DFT results

ScRu3C (space group Pm-3m) was studied in HSE, where its wavenumber of the lowest-lying optical phonon at the Brillouin zone centre (negative if imaginary) equals 167.1 cm-1.
Sc2RuPt (space group P4/mmm) was studied in GGA-PBEsol, where its theoretical density equals 9.733 g/cm3, its average nearest-neighbor distance equals 2.760 angstrom, its a-axis lattice constant equals 3.234 angstrom, its c-axis length equals 6.299 angstrom and its ⟨d⟩ from the Pt site to its 8 NNs equals 2.809 angstrom.
Measurements on NbB (Cmcm) find a band gap of 0 eV (B_f, a metal, no gap). CrB-type NbB (space group Cmcm) was studied in optB86b-vdW, where its theoretical band-gap energy equals 0.00 eV.
HfNiCuIn (space group F-43m) was studied in PET-OMat-S (machine-learned potential) (remark: without LO-TO splitting), where its top zone-centre optical mode equals 175 cm-1.
Within GGA-PBEsol, BaCuSn (space group Imm2) (on the lattice of BaAgSn) is found to have a DOS within ~0.2 eV of E_F of 0.322 states/eV per atom, a direction-averaged Drude plasma frequency of 1.879 eV and a bulk resistivity × MFP, directional mean of 56.77 10⁻¹⁶ Ω m².
Experiment gives unstrained PtTe2 (P-3m1) a volume of 24.43 Å³/atom (diffraction). Within GGA-PBEsol, 1T-PtTe2 (ε_biax = -2.4% in the (0001) plane) (remark: doubtful: it relaxed to a cell whose proportions differ from the given one's by over 8%) is found to have a volume of 23.8 Å^3/atom.
Ga4B2As3Sb3 (space group P3m1) was studied in r²SCAN, where its wavenumber of the lowest-lying optical phonon at the Brillouin zone centre (negative if imaginary) equals 35.37 cm-1.
Within GGA-PBEsol, Mg3Cu2Sn (space group P4/mmm) is found to have a compression modulus of 63 GPa.